{"formula": "CaPdCd2", "sg": "Pnma", "xc": "r²SCAN", "field gradient Vzz (Ca) [×10²¹ V/m²]": 2.79, "field gradient's asymmetry (Ca)": 0.80, "quadrupole coupling size (Ca) [MHz]": 2.76, "highest NQR line (Ca) [MHz]": 0.550, "field gradient Vzz (Pd) [×10²¹ V/m²]": 8.47, "field gradient's asymmetry (Pd)": 0.29}
{"formula": "Na4AuTl", "sg": "Fmmm", "xc": "r²SCAN", "colour CIELAB (L*)": 89, "colour CIELAB (a*)": -3, "colour CIELAB (b*)": 3, "colour CIELAB (C*)": 4}
{"formula": "YSc4S5", "sg": "Immm", "xc": "r²SCAN", "interband ε2 (3 eV)": 1.1, "interband ε2 (5 eV)": 4.4}
{"formula": "Rb2AgPa2Se6", "sg": "C2/m", "xc": "r²SCAN+rVV10", "site moments (Pa) [μB]": 0.47}
{"formula": "YPdSi3", "sg": "P2/m", "xc": "r²SCAN", "states at the Fermi level [per eV per atom]": 0.21}
{"formula": "TiPd8Ge2", "sg": "C2/m", "xc": "r²SCAN", "unscreened plasma energy of free electrons [eV]": 3.09, "least unscreened plasma energy over polarisations [eV]": 2.28, "plasmonic quality −ε1/ε2 at 633 nm": 0.08, "sunlight absorbed by an opaque piece [%]": 38, "daylight through a 10 nm film [%]": 17, "width of hyperbolic range [eV]": 0.00}
{"formula": "LaNi3Ir2", "sg": "Cmmm", "xc": "r²SCAN", "states at Fermi level with spin-orbit coupling [per eV per atom]": 0.85, "cohesive energy with spin-orbit coupling [eV/atom]": 5.45}
{"formula": "ScZrRh2", "sg": "P4/mmm", "xc": "r²SCAN", "formation energy [eV per atom]": -0.94}
{"formula": "SrCd3Ti4O12", "sg": "Im-3", "xc": "r²SCAN", "calculated band gap [eV]": 2.52}
{"formula": "δ-germanium disulfide", "sg": "I4_1/acd", "xc": "r²SCAN+rVV10", "formation energy [eV per atom]": -0.40, "lab value": "GeS2 (P21/c): formation enthalpy = -125 kJ/mol (at 298 K, by fluorine bomb calorimetry)"}
{"formula": "Ca3MgAl3Ge2", "sg": "P-62m", "xc": "r²SCAN", "wavelength (dip in reflectance) [nm]": 480, "reflectance (dip in reflectance) [%]": 56}
{"formula": "DyY2In3Te6", "sg": "C2/m", "xc": "r²SCAN+rVV10", "nearest neighbours (Dy–Te) [Å]": 3.08, "nearest neighbours (Y–Te) [Å]": 3.09, "nearest neighbours (In–Te) [Å]": 3.37}
{"formula": "Sc5Mg2Cu2Ag", "sg": "P4/mbm", "xc": "r²SCAN", "unscreened plasma energy of free electrons [eV]": 3.06, "least unscreened plasma energy over polarisations [eV]": 2.36, "lowest plasmon [eV]": 12.00, "plasmonic quality −ε1/ε2 at 633 nm": 0.29, "sunlight absorbed by an opaque piece [%]": 41, "daylight through a 10 nm film [%]": 34}
{"formula": "Fe4NiPd3", "sg": "C2/m", "xc": "r²SCAN", "nearest neighbours (Fe–Fe) [Å]": 2.51, "nearest neighbours (Fe–Pd) [Å]": 2.56, "nearest neighbours (Fe–Ni) [Å]": 2.58}
{"formula": "CaAgAl3", "sg": "Cmcm", "xc": "r²SCAN", "field gradient Vzz (Ca) [×10²¹ V/m²]": 1.57, "field gradient's asymmetry (Ca)": 0.03, "quadrupole coupling size (Ca) [MHz]": 1.55, "highest NQR line (Ca) [MHz]": 0.332, "field gradient Vzz (Ag) [×10²¹ V/m²]": -6.56, "field gradient's asymmetry (Ag)": 0.30}
{"formula": "FeSeS", "sg": "P213", "xc": "r²SCAN shifted to the HSE06 gap", "direct absorption at 589 nm [per μm]": 0.77, "efficiency of an ideal solar cell 0.5 μm thick by direct absorption [%]": 17.8}
{"formula": "ordered Mg0.5Cd0.5Se", "sg": "R3m", "xc": "r²SCAN+rVV10", "elastic constant (C11) [GPa]": 78.4, "elastic constant (C12) [GPa]": 41.7, "elastic constant (C13) [GPa]": 36.6, "elastic constant (C33) [GPa]": 82.2, "elastic constant (C44) [GPa]": 13.5, "elastic constant (C14) [GPa]": -6.9}
{"formula": "Zr2TiNi3PdAs4", "sg": "Pm", "xc": "r²SCAN", "remark": "metallic, and in good metals electrons carry most of the heat", "bulk over shear modulus": 2.34, "longitudinal sound speed [km/s]": 5.41, "transverse sound speed [km/s]": 2.82, "mean sound speed [km/s]": 3.16, "Debye temperature [K]": 371, "minimum lattice thermal conductivity [W/(m K)]": 0.96}
{"formula": "NaAlTe2", "sg": "I4/mcm", "xc": "r²SCAN+rVV10", "hole mass (in the ab plane) [m_e]": 0.45, "hole mass (along c) [m_e]": 1.4}
{"formula": "Cs3Ag4Cl9", "sg": "R-3m", "xc": "r²SCAN+rVV10", "nearest neighbours (Ag–Cl) [Å]": 2.57, "nearest neighbours (Cs–Cl) [Å]": 3.45}
{"formula": "ScPtGe", "sg": "P-62m", "xc": "r²SCAN", "plasma frequency [eV]": 2.99, "rms Fermi velocity [×10⁵ m/s]": 4.66, "resistivity times mean free path [×10⁻¹⁶ Ω m²]": 26.8, "lowest plasma frequency [eV]": 1.93, "highest plasma frequency [eV]": 4.40, "resistivity times mean free path along best axis [×10⁻¹⁶ Ω m²]": 12.8}
{"formula": "Sr2LaIrO6", "sg": "P2_1/c", "xc": "r²SCAN", "states at the Fermi level [per eV per atom]": 0.23}
{"formula": "LaPdPtSb2", "sg": "P4/nmm", "xc": "r²SCAN", "unscreened plasma energy of free electrons [eV]": 3.84, "least unscreened plasma energy over polarisations [eV]": 2.89, "lowest plasmon [eV]": 13.96, "sunlight absorbed by an opaque piece [%]": 46, "daylight through a 10 nm film [%]": 25, "width of hyperbolic range [eV]": 0.00}
{"formula": "NaBiSnS3", "sg": "P21/m", "xc": "r²SCAN+rVV10", "electron mass within layers [m_e]": 0.43, "electron density of states mass [m_e]": 0.88, "effective density of conduction states at 300 K [per cm³]": 2.1e+19, "distance to the next conduction band [eV]": 0.64, "hole mass [m_e]": 1.0, "hole mass within layers [m_e]": 1.7}